Simulation summary

ordered Ga0.5Al0.5P (P-4m2, no. 115) by GFN1-xTB (tight binding) => atomic volume 22 A^3/atom
C1 N1 Nb1 Ta1 (Pmm2, no. 25) by SCAN => atomic volume 11 A^3/atom
Cu1 Na3 O3 (P4_2/mnm, no. 136), (110) biaxial strain, ε = +1.5% by DFT-PBEsol => atomic volume 14 A^3/atom [experimental value: unstrained Cu1 Na3 O3 (Cmce): volume = 12.85 Å³/atom (diffraction)]
Mg1 O3 Zn2 (P3m1, no. 156), under 2 GPa pressure by SevenNet-0 (machine-learned potential) => atomic volume 12 A^3/atom
zinc blende magnesium selenide by DFT-PBEsol => atomic volume 26 A^3/atom
Cs2Pt (P63/mmc) by PET-OMat-S (machine-learned potential) => atomic volume 41 A^3/atom
C7 Ta6 Zr1 (Immm, no. 71) by PET-OMAD-S (machine-learned potential) => atomic volume 11 A^3/atom
Hf5CrN6 (P4/mmm) by MACE-MPA-0 (machine-learned potential) => atomic volume 11 A^3/atom